Computed values

[r²SCAN] KCrO2 (space group R-3m, No. 166): V/N = 11.9 Å³ per atom [experimental value: volume = 11.97 Å³/atom (diffraction)]
[r²SCAN] Zr3TiZn4 (space group P4/mmm, No. 123): V/N = 17.6 Å³ per atom
[r²SCAN] Sr3Rh4Sn4 (space group I-43m, No. 217): V/N = 24.2 Å³ per atom
[r²SCAN] MnNbCl6 (space group P-31c, No. 163): V/N = 26.8 Å³ per atom